HSE06@PBE predicts that coesite (SiO2) in #15 has a calculated band gap Eg of 7.58 eV. In the lab, SiO2 (amorphous, fused silica) shows a band gap of 9.0 eV (298 K).
HSE06 hybrid DFT predicts that zinc blende GaAs has a calculated Eg^dir of 0.923 eV. As measured, it has a band gap of 1.42 eV (300 K, bulk).
DFT (PBE) gives tetragonal RbInZr2O6 in #121 (at 2 GPa) a calculated Eg^dir of 1.724 eV.
DFT (PBEsol) gives orthorhombic CdMnZnS3 in #44 a maximum atom-resolved spin moment of 3.889 μ_B.
DFT-LDA predicts that cubic AgMg in #221 has a density ρ of 6.456 g/cm^3, a mean nearest-neighbour (NN) spacing of 2.805 Å, a lattice parameter a of 3.239 Å and a mean distance between the magnesium site and the 8 closest atoms of 2.805 Å. In experiments on it, the density is 6.07 g/cm³ (beta', single crystal, 200 K) and a = 3.32 Å (B2).
PET-OMAD-S (machine-learned potential) gives monoclinic Ba2Pd7Hg3O14 in #12 (-1.2% uniaxial strain along [001]) a total energy per atom referenced to zero strain of 0.837 meV atom⁻¹ and a tension-positive uniaxial stress of -1.598 GPa.
MACE-MPA-0 (machine-learned potential) gives tetragonal TaMn4Al8 in #139 a minimum optical phonon frequency ω_min at the Γ point (imaginary modes negative) of 54.86 cm⁻¹.
rigid-ion Morse (force field) predicts that monoclinic GeSi2O6 in #5 (+1.6% biaxial strain in the (100) plane) has a total energy per atom referenced to zero strain of 1.347 meV atom⁻¹ and a mean biaxial stress (tension positive) of 0.967 GPa.
DFT (PBEsol) predicts that tetragonal Sb2AlAs3 in #119 (remark: without LO-TO splitting) has a highest phonon wavenumber at q = 0 (without LO–TO splitting) of 339 cm⁻¹.
r2SCAN+rVV10 gives trigonal Ge2VBiS5 in #156 (at 1.5 GPa) a maximum atom-resolved spin moment of 1.945 μ_B.
DFT (PBEsol) predicts that tetragonal ZrNbCN in #123 has a cell volume per atom of 11.4 Å3/atom.
PBE0@PBE predicts that a two-dimensional crystal of InGa5Te6 (+2.4% biaxial strain in its plane) has a calculated band gap Eg of 2.64 eV.
PET-OMat-S (machine-learned potential) predicts that monoclinic Zr5TiN6 in #12 (+4.5% uniaxial strain along [001]) has a total energy per atom referenced to zero strain of 21.46 meV atom⁻¹ and a tension-positive uniaxial stress of 13.05 GPa.
rVV10 gives trigonal Ge3BrI5 in #156 a GH of 9.61 GPa, a Young's modulus E in the Hill approximation of 24.87 GPa, a C11 of 39.98 GPa, a C12 of 14.11 GPa and a C13 of 11.72 GPa.
DFT-LDA predicts that rhombohedral TiSi4C5 in #160 (at 6 GPa) has a volume change of -2.584 %.
DFT (PBEsol) predicts that Li2MgMn3O8 in R-3m (-1.2% uniaxial strain along [0001]) has a cell volume per atom of 9.7 Å3/atom.
DFT (PBEsol) gives a sheet of TiPSe3 (on the lattice of TiPS3) a mean nearest-neighbour (NN) spacing of 2.280 Å, an out-of-plane distance between the outermost atoms of 3.518 Å and a d_avg (Se site to first-shell neighbours) of 2.208 Å.
LAK gives a two-dimensional crystal of MoW3O8 an electron affinity of 5.45 eV.
r2SCAN meta-GGA predicts that hexagonal TiMoN2 in #174 (-1% uniaxial strain along [11-20]) has a cell volume per atom of 10.5 Å3/atom.
PET-MAD-S 1.6 (machine-learned potential) predicts that hexagonal Li2Ag in #191 has a formation energy from the elements of -0.14 eV/atom.
DFT (PBEsol) gives orthorhombic Ta3Mo5 in #47 (-3% biaxial strain in the (010) plane) a calculated band gap Eg of 0.00 eV.
DFT-LDA predicts that orthorhombic FeCoPdNi in #47 has a calculated band gap Eg of 0.00 eV.
MACE-MPA-0 (machine-learned potential) gives orthorhombic AlPb2TaO6 in #25 a formation energy from the elements of -2.35 eV/atom.
DFT (PBEsol) gives rhombohedral Cd5STe4 in #160 (+0.8% uniaxial strain along [11-20]) a ⟨ε⊥⟩ of -0.274 %.
DFT-LDA gives In4Sb3P in P-43m a bulk modulus B of 52 GPa.
DFT (PBE) predicts that hexagonal CsMgCl3 (+1% biaxial strain in the (0001) plane, other dimensions held) (remark: without LO-TO splitting) has a highest phonon wavenumber at q = 0 (without LO–TO splitting) of 360 cm⁻¹.
MACE-MPA-0 (machine-learned potential) predicts that trigonal PdPtS2 in #164 has a cell volume per atom of 16.9 Å3/atom.
r2SCAN meta-GGA predicts that orthorhombic NbReB in #69 has a DOS near EF (about ±0.2 eV) of 0.643 states/eV per atom.
rev-vdW-DF2 predicts that Rb2Sr2Cl3I3 in Pmmm has a hole effective mass (harmonic mean over directions) of 2.008 m_0, a GH of 8.37 GPa, a Young's modulus E in the Hill approximation of 21.82 GPa, a ν (Hill average) of 0.303 and an isotropic aggregate VP of 3.062 km/s.
r2SCAN meta-GGA predicts that CaCl2 in R-3m has a calculated Eg^dir of 6.246 eV. When CaCl2 (Pnnm) is measured, the band gap is 10.5 eV (single crystal, XPS and quantum yield).
r2SCAN+rVV10 predicts that WMo2VS8 in Pmm2 has a cell volume per atom of 17.8 Å3/atom.
PBE+U gives perovskite NaNiF3 a lattice parameter a of 5.594 Å, a b lattice parameter of 7.767 Å and a c-axis lattice parameter of 5.417 Å. As measured, it has a = 5.529 Å (powder X-ray diffraction, on the paper's own axes).